HISS gives SrNiAuCd [R3m] a cell volume per atom of 23.7 Å³ per atom.

r2SCAN+D3(BJ) predicts that monoclinic ScBrI2 [#12] (at 6 GPa) has a cell volume per atom of 29.2 Å³ per atom.

MS0 gives Ti2MoAlN2 [Imm2] a cell volume per atom of 12.0 Å³ per atom.

r2SCAN meta-GGA gives cubic intermetallic MgHfIr2 [#225] a cell volume per atom of 15.9 Å³ per atom.

AM05 gives rhombohedral CdZn4SSe4 [#160] a cell volume per atom of 23.6 Å³ per atom.

DFT (PBEsol) predicts that monoclinic strontium tantalum niobium fluoride Sr2TaNbF14 [#6] has a cell volume per atom of 13.1 Å³ per atom.

r2SCAN meta-GGA predicts that Ga3AlN2P2 [P3m1] (+1.5% uniaxial strain along [11-20]) has a cell volume per atom of 15.7 Å³ per atom.

DFT (PBEsol) predicts that AgLaSn [P4/nmm] has a cell volume per atom of 26.2 Å³ per atom.

r2SCAN meta-GGA predicts that Fe5Al2 [R-3m] has a cell volume per atom of 12.2 Å³ per atom.

DFT-LDA predicts that orthorhombic RbAuH2I4 [#23] has a cell volume per atom of 30.2 Å³ per atom.

HSE06+D3 predicts that trigonal Cd2Al2Se3Te2 [#164] has a cell volume per atom of 27.3 Å³ per atom.

EAM (force field) predicts that tetragonal intermetallic TiMo3 [#123] has a cell volume per atom of 16.0 Å³ per atom.

PET-OMat-S (machine-learned potential) gives tetragonal intermetallic LaLiBi2 [#129] a cell volume per atom of 28.8 Å³ per atom.

DFT (PBEsol) predicts that CsRbV2As4 [F-43m] has a cell volume per atom of 35.6 Å³ per atom.

MACE-MPA-0 (machine-learned potential) predicts that orthorhombic intermetallic Ti2TaSn [#40] has a cell volume per atom of 18.1 Å³ per atom.

Experimentally, unstrained ZnAl2Se4 (I-4) has a volume of 23.58 Å³/atom (diffraction). r2SCAN+rVV10 predicts that tetragonal ZnAl2Se4 (zinc aluminum selenide) [#111] (-0.75% uniaxial strain along [110]) has a cell volume per atom of 23.5 Å³ per atom.